Hf2ZrCr2N5 [I4/mmm] by PET-OMat-S (machine-learned potential) -> volume 10.9 Å³ per atom
Co3Pt2Cu3 [P4mm] by SevenNet-l3i5 (machine-learned potential) -> volume 12.4 Å³ per atom
trigonal AlMoN2 [P3m1, trigonal] by AM05 -> volume 11.1 Å³ per atom
monoclinic Sc5B2N7 [C2/m, monoclinic] by MACE-MPA-0 (machine-learned potential) -> volume 11.2 Å³ per atom
cubic VCr4CuS8 [F-43m, cubic], under biaxial strain of -3% in the (001) plane by MACE-MPA-0 (machine-learned potential) (remark: not the ground state) -> volume 17.3 Å³ per atom
monoclinic GeC5Si2 [Cm, monoclinic], ε_[100] = +1%, uniaxial by MACE-MPA-0 (machine-learned potential) -> volume 9.8 Å³ per atom
trigonal ordered GaAs0.875P0.125 [P3m1, trigonal] by GFN1-xTB (tight binding) -> volume 23.8 Å³ per atom
orthorhombic RuB2, under biaxial strain of +0.8% in the (001) plane by r²SCAN -> volume 9.1 Å³ per atom [experiment: unstrained RuB2 (Pmmn): volume 8.97 Å³/atom (diffraction)]
orthorhombic Cr2W2ZrHf [Imm2, orthorhombic], ε_[010] = -0.8%, uniaxial by SevenNet-0 (machine-learned potential) -> volume 16.9 Å³ per atom
kesterite SnZnCu2S4, under biaxial strain of -1.6% in the (001) plane by MACE-MPA-0 (machine-learned potential) -> volume 20.2 Å³ per atom [experiment: unstrained SnZnCu2S4 (I-4): volume 20.02 Å³/atom (293 K, diffraction)]
orthorhombic TaBiO4 [Cmmm, orthorhombic] by PBE -> volume 14.5 Å³ per atom [experiment: TaBiO4 (Pnna): volume 13.72 Å³/atom (diffraction)]
FeCdSi2 [Pmn21], at 6 GPa by PBEsol -> volume 15.2 Å³ per atom
rhombohedral Be2RbBO3F2 [R32, rhombohedral], ε_[0001] = -1%, uniaxial by PET-OMAD-S (machine-learned potential) -> volume 12.5 Å³ per atom [experiment: unstrained Be2RbBO3F2 (R32): volume 12.53 Å³/atom (293 K, diffraction)]
rhombohedral Ge2SiN4 [R3m, rhombohedral], under biaxial strain of +0.75% in the (0001) plane by PET-OMat-S (machine-learned potential) -> volume 9.7 Å³ per atom
rhombohedral As2Te2O [R3m, rhombohedral] by PBE+D3(BJ) -> volume 21.2 Å³ per atom
hexagonal GaInO3 [P63/mmc, hexagonal] by PBEsol -> volume 11.8 Å³ per atom [experiment: volume 11.42 Å³/atom (diffraction)]